Calculated properties

| formula | symmetry | system | theory | remark | result | lab value |
|---|---|---|---|---|---|---|
| H₆InGaN₂F₆ | Cm | ε_biax = +2% in the (001) plane | PBEsol | - | conduction-band effective mass 0.56 mₑ | - |
| Al₄PtRu₃ | Pmmm | - | r²SCAN | - | lattice parameter a 3.038 Å; unit-cell parameter b 4.199 Å; c-axis length 8.421 Å; D_calc 9.369 g/cc; mean NN distance 2.559 Å | - |
| TlAgBr₂Cl₂ | Cm | - | PET-OMat-S+D3(BJ) (machine-learned potential) | without LO-TO splitting | maximum zone-center phonon frequency (no LO-TO splitting) 241 1/cm | - |
| AlPt₂Mn | Cmmm | - | vdW-DF2 | not the ground state; doubtful: it includes the strain energy of another functional's geometry | E_form -0.60 eV per atom | - |
| MnZnY₂O₆ | C2/m | in the ferromagnetic phase | PBEsol | - | volume per atom 10.9 Å^3/atom | - |
| PtTaSe₄ | P-3m1 | P-3m1 ordering, 0% unlike pairs | r2SCAN+D3(BJ) | - | lattice parameter a 3.602 Å; c-axis length 11.87 Å; D_calc 8.616 g/cc; mean NN distance 2.552 Å | - |
| MnPdPtFe | I-4m2 | - | OFR2 | - | net magnetic moment μ 0.14 Bohr magnetons per atom | - |
| BiNb₂S₆ | C2/m | ε_biax = -1% in the (001) plane | HSE06 | - | near-Fermi-level density of states (DOS, window half-width ≈ 0.2 eV) 0.100 states/eV per atom | - |
| NiCo₁₀Fe | Pmm2 | pressure: 10 GPa | PBEsol | - | volume per atom 10.0 Å^3/atom | - |
| PbHgSeTe | R3m | - | PBEsol | - | D_calc 7.080 g/cc; mean NN distance 2.814 Å; lattice parameter a 4.399 Å; c-axis length 25.79 Å; mean distance between the lead site and the 4 closest atoms 3.086 Å | - |
| Fe6AlGe | P4/mmm | - | PBEsol | - | E_form -0.16 eV per atom | - |
| Fe7Sn | I4/mmm | on the lattice of Fe7Ge | r²SCAN | - | mean NN distance 2.493 Å; mean distance between the tin site and the 12 closest atoms 2.609 Å | - |
| Mg₆Cd₂S₅Te₃ | P3m1 | ε_biax = +0.5% in the (0001) plane | TASK | - | conduction-band effective mass 0.40 mₑ | - |
| Ti₄HfN | C2/c | ε_biax = +2.4% in the (010) plane | r²SCAN | - | near-Fermi-level density of states (DOS, window half-width ≈ 0.4 eV) 0.847 states/eV per atom; E_strain 11.96 meV atom⁻¹; mean biaxial stress (tension positive) 5.084 GPa | - |
| Zn₅S₄Te | I-4 | - | Stillinger-Weber (force field) | - | C44 34.18 GPa; Poisson's ratio (Voigt–Reuss–Hill average) 0.329; polycrystalline longitudinal elastic wave velocity vl 5.122 km/s; shear sound speed (polycrystalline) 2.585 km/s; Debye temperature from elastic wave velocities 309.8 K | - |
| Cu₅Ru | P4/mmm | - | LDA | - | volume per atom 11.3 Å^3/atom | - |
| Fe₃Zn₂Ge | R-3m | at the lattice parameters of Mg₂Fe₃Ge | WC | - | net magnetic moment μ 1.03 Bohr magnetons per atom | - |
| Ti₂Al₂O₇ | C2/c | uniaxial strain ∥ [001]: +2.25% | HSE12 | - | theoretical direct gap Eg,dir 6.078 eV | - |
| ZnPt₃La₄ | Pmm2 | - | PBEsol | - | E_form -0.90 eV per atom | - |
| YbI₂ (ytterbium(II) iodide) | Pnma | - | PBEsol | - | D_calc 6.563 g/cc; mean NN distance 3.126 Å; mean distance between the ytterbium site and the 7 closest atoms 3.182 Å | YbI2 (hexagonal, P-3m1): density 5.8 g/cm³ |
| VB₄ | Immm | - | HSE06 | without LO-TO splitting | maximum zone-center phonon frequency (no LO-TO splitting) 901 1/cm | - |
| AgRbC₂ | P4₂/mmc | at the lattice parameters of CsAgC₂ | DD-PBE0 | - | theoretical direct gap Eg,dir 4.895 eV | - |
| Mo₂Ba₂NO₅ | P4/mmm | - | r²SCAN | - | lattice parameter a 4.037 Å; c-axis length 8.080 Å; D_calc 7.069 g/cc; mean NN distance 2.166 Å | - |
| BiEu₂Sb₂ | Immm | uniaxial strain ∥ [010]: -1% | BEEF-vdW | - | near-Fermi-level density of states (DOS, window half-width ≈ 0.2 eV) 1.176 states/eV per atom; spin polarization around the Fermi energy 69.57 %; largest local magnetic moment (spin contribution) 6.579 Bohr magnetons | - |
| LiAg₈ | P-3m1 | uniaxial strain ∥ [0001]: -0.75% | CHGNet 0.3.0 (machine-learned potential) | - | E_strain 0.184 meV atom⁻¹; uniaxial normal stress (compression negative) -0.421 GPa | - |
| Fr2NiH4 | I4/mmm | - | HSE06 | - | volume per atom 24.6 Å^3/atom | - |
| Fe₁₇La₂ | R-3m | - | MACE-MPA-0 (machine-learned potential) | - | G_Hill 50.74 GPa; polycrystalline Young's modulus (Hill) 132.9 GPa; C11 184.1 GPa; C12 85.70 GPa; C13 80.93 GPa; C33 181.3 GPa | - |
| ZnFe2O4 | Imma | - | SevenNet-l3i5 (machine-learned potential) | - | volume per atom 11.1 Å^3/atom | ZnFe2O4 (Fd-3m): volume 10.74 Å³/atom (diffraction) |
| AlCr₂N | P6₃/mmc | - | r²SCAN | - | D_calc 5.202 g/cc; mean NN distance 2.178 Å; lattice parameter a 2.866 Å; c-axis length 13.01 Å; mean distance between the chromium site and the 3 closest atoms 2.009 Å | - |
| AlW₄Mo₅ | P4/mmm | - | r²SCAN | - | D_calc 13.17 g/cc; mean NN distance 2.707 Å; lattice parameter a 3.167 Å; c-axis length 15.61 Å; average Mo-site bond length (first coordination sphere) 2.888 Å | - |
| Pt₂MoW | Cmmm | - | BLYP | - | volume per atom 16.2 Å^3/atom | - |
| Mo₅W₄Ta | P4/mmm | - | MACE-MPA-0 (machine-learned potential) | - | bulk modulus 334 GPa | - |